{"compound": "tetragonal ThCu2Si2", "space_group": "I4/mmm, no. 139", "method": "DFT (PBEsol)", "cell volume per atom [Å3/atom]": 16}
{"compound": "Ru2PtNi", "space_group": "P4mm", "method": "MACE-MPA-0 (machine-learned potential)", "cell volume per atom [Å3/atom]": 14}
{"compound": "trigonal Zn3S2Se", "space_group": "P3m1, no. 156", "method": "DFT (PBEsol)", "cell volume per atom [Å3/atom]": 20}
{"compound": "ilmenite-type lithium tantalate", "observed": "LiTaO3 (R3c): volume = 10.56 Å³/atom (diffraction)", "method": "DFT (PBE)", "cell volume per atom [Å3/atom]": 12}
{"compound": "rhombohedral SrY2B2O7", "space_group": "R32, no. 155", "method": "SevenNet-0 (machine-learned potential)", "cell volume per atom [Å3/atom]": 19}
{"compound": "alpha-bismuth", "observed": "volume = 35.38 Å³/atom (diffraction)", "method": "DFT (r2SCAN)", "cell volume per atom [Å3/atom]": 37}
{"compound": "tetragonal SrFe2As2 (Sr-122)", "space_group": "I4/mmm, no. 139", "observed": "volume = 19.04 Å³/atom (diffraction)", "method": "DFT (PBE)", "remark": "doubtful", "cell volume per atom [Å3/atom]": 18}
{"compound": "orthorhombic GaB2N3", "space_group": "Imm2, no. 44", "method": "DFT (r2SCAN)", "cell volume per atom [Å3/atom]": 7}
{"compound": "hexagonal lanthanum oxide", "observed": "La2O3 (Ia-3): volume = 18.62 Å³/atom (diffraction)", "method": "PBE+D3", "cell volume per atom [Å3/atom]": 16}
{"compound": "anatase-type tin dioxide", "observed": "SnO2 (P42/mnm): volume = 11.91 Å³/atom (diffraction)", "method": "revPBE+D3(BJ)", "cell volume per atom [Å3/atom]": 14}
{"compound": "trigonal LaYO3 (lanthanum yttrium oxide)", "space_group": "P3m1, no. 156", "method": "PET-OMat-S (machine-learned potential)", "cell volume per atom [Å3/atom]": 15}
{"compound": "trigonal FePd2Co3Ni3", "space_group": "P31m, no. 157", "method": "EAM (force field)", "cell volume per atom [Å3/atom]": 12}
{"compound": "orthorhombic WMoSO3", "space_group": "Amm2, no. 38", "method": "DFT (r2SCAN)", "cell volume per atom [Å3/atom]": 13}
{"compound": "cubic LiGaGe", "space_group": "F-43m, no. 216", "observed": "LiGaGe (P63mc): volume = 17.07 Å³/atom (diffraction)", "method": "optB86b-vdW", "cell volume per atom [Å3/atom]": 18}
{"compound": "zinc-blende AlAs", "space_group": "F-43m", "observed": "volume = 22.67 Å³/atom (diffraction)", "method": "DFT (PBEsol)", "cell volume per atom [Å3/atom]": 23}
{"compound": "diamond-cubic germanium", "observed": "volume = 22.63 Å³/atom (298 K, diffraction)", "method": "DFT-LDA", "cell volume per atom [Å3/atom]": 22}